Simulation summary

Task: estimate the DFT (r2SCAN) result for orthorhombic CuSi₂P₃ in #44 (-1% biaxial strain in the (100) plane).
Answer: lowest zone-center optical phonon frequency (negative if imaginary) 94.20 1/cm, mean phonon thermal conductivity κph at a temperature of 300 K 33.34 W/(m K) and κl,avg (300 K, no isotope scattering) 33.93 W/(m K)

Experiment gives MgTa2O6 (P42/mnm) a volume of 11.38 Å³/atom (diffraction).
Q: What does MACE-MPA-0+D3(BJ) (machine-learned potential) give for trirutile magnesium tantalate?
A: The mean atomic volume is 11.6 Å3/atom.

Task: estimate the DFT (r2SCAN) result for orthorhombic CuPtLa₂ in #38.
Answer: lowest zone-center optical phonon frequency (negative if imaginary) 67.95 1/cm

Task: estimate the DFT (r2SCAN) result for hexagonal Laves phase MoBe₂.
Answer: mean atomic volume 10.4 Å3/atom

Task: estimate the MS-PBEl result for orthorhombic Al₂Ni in #71.
Answer: N(E) within ~0.4 eV of EF 0.329 states/eV per atom

Q: What does hybrid DFT (HSE06) give for hexagonal NbTi₂Si₃ in #187 (on the lattice of Ti2NbAl3)?
A: The calculated energy gap is 0.00 eV.

Task: estimate the TASK result for tetragonal SnAg₂CuSe₄ in #82.
Answer: N(E) within ~0.2 eV of EF 0.558 states/eV per atom

Q: What does PET-OMAD-S (machine-learned potential) give for orthorhombic PtMgO₃ in #63 (remark: without LO-TO splitting)?
A: The top zone-centre optical mode is 686 1/cm.

Q: What does WC give for orthorhombic Au₂Tl₂Se₃S in #38 (remark: doubtful: it includes the strain energy of another functional's geometry)?
A: The formation energy from the elements is -0.14 eV/atom.

Task: estimate the MACE-MPA-0+D3(BJ) (machine-learned potential) result for rhombohedral Cd₅BeTe₆ in #146.
Answer: lowest zone-center optical phonon frequency (negative if imaginary) 28.71 1/cm

Q: What does evGW@r2SCAN give for tetragonal Sn₂Ga₄TeS in #82?
A: The calculated energy gap is 0.73 eV.

Task: estimate the DFT-PBEsol result for trigonal LaCaNaBr₆ in #143 (-0.75% biaxial strain in the (11-20) plane).
Answer: total (electronic + ionic) dielectric constant 11.4

Q: What does PET-OMAD-S (machine-learned potential) give for orthorhombic NbW₂ in #63 (-2.4% biaxial strain in the (100) plane)?
A: The elastic strain energy is 22.85 meV/atom and the average in-plane normal stress (+ tensile, − compressive) is -9.789 GPa.

Task: estimate the DFT (r2SCAN) result for Sc3In3Ga2N8 in P2/m (-2.4% biaxial strain in the (010) plane).
Answer: cell length a 5.350 Å, b-axis lattice constant 6.474 Å, lattice constant c 5.411 Å, mass per unit volume 6.885 g/cc, nearest-neighbor distance averaged over all atoms 2.182 Å and minimum first-shell coordination distance d_min of Sc 2.178 Å

Task: estimate the PET-OMAD-S (machine-learned potential) result for cubic SrMg₃ in #225.
Answer: mean atomic volume 27.5 Å3/atom

Task: estimate the HISS result for WAl5 in R32 (+3.6% uniaxial strain along [1-100]).
Answer: N(E) within ~0.2 eV of EF 0.207 states/eV per atom, elastic strain energy 9.556 meV/atom and axial stress under uniaxial loading (tensile positive) 5.422 GPa

Q: What does rVV10 give for monoclinic SnGeSe₄ in #12 (-1.5% biaxial strain in the (100) plane)?
A: The mean atomic volume is 25.2 Å3/atom.

Measurements on Ba2BiSbO6 (R-3) find a = 6.059, c = 14.781 Å (diffraction).
Q: What does DFT (r2SCAN) give for Ba2BiSbO6 in R-3?
A: The mass per unit volume is 7.409 g/cc, the nearest-neighbor distance averaged over all atoms is 2.186 Å, the cell length a is 6.080 Å, the lattice constant c is 14.73 Å and the average distance from Ba to its 6 nearest neighbors is 2.886 Å.

Q: What does DFT (r2SCAN) give for rhombohedral TiAl₂BaO₆ in #148?
A: The formation energy from the elements is -3.27 eV/atom.

Task: estimate the MS-PBEl result for Ti2VSi2 in P4/mbm.
Answer: mean atomic volume 14.6 Å3/atom

Task: estimate the TPSS result for tetragonal CuCo₂Hf in #123.
Answer: formation energy from the elements -0.21 eV/atom

Q: What does DFT-PBEsol give for Co5Pt in Cmmm (remark: without LO-TO splitting)?
A: The top zone-centre optical mode is 276 1/cm.

Task: estimate the DFT (r2SCAN) result for rhombohedral Ti₃N₂ in #160 (remark: doubtful: two programs disagree under PBEsol).
Answer: formation energy from the elements -1.58 eV/atom

As measured, unstrained W (Pm-3n) has a volume of 16.42 Å³/atom (diffraction).
Q: What does DFT (r2SCAN) give for W in Pm-3n (+2.4% biaxial strain in the (110) plane)?
A: The mean atomic volume is 16.6 Å3/atom.

Task: estimate the MS1 result for orthorhombic CuMoCa₂N₂ in #47 (remark: doubtful: it includes the strain energy of another functional's geometry).
Answer: formation energy from the elements -0.20 eV/atom

Task: estimate the DD-PBE0 result for trigonal YLiSeTe in #156.
Answer: calculated direct gap Eg,dir 3.416 eV

Q: What does hybrid DFT (HSE06) give for CuNi2Sn in P4/mmm?
A: The N(E) within ~0.4 eV of EF is 0.344 states/eV per atom and the maximum zone-centre vibrational frequency of the computational cell is 247.5 1/cm.

Task: estimate the DFT (LDA) result for tetragonal iron palladium (FePd) in #141 (-0.5% biaxial strain in the (001) plane).
Answer: mean atomic volume 12.7 Å3/atom

Q: What does DFT-PBEsol give for orthorhombic GaInBSb₃ in #44?
A: The polycrystalline shear wave velocity is 2.208 km/s and the ΘD (elastic) is 246.0 K.

Q: What does TASK give for hexagonal CaBa₂Cl₆ in #189 (on the lattice of Ba2SrCl6)?
A: The calculated energy gap is 6.33 eV.

Task: estimate the OFR2 result for RuSi2 in I4/mcm.
Answer: mean atomic volume 14.0 Å3/atom

Q: What does optPBE-vdW give for ZnHgO2 in C2/c (-4.5% biaxial strain in the (001) plane)?
A: The elastic strain energy is 18.55 meV/atom and the average in-plane normal stress (+ tensile, − compressive) is -4.412 GPa.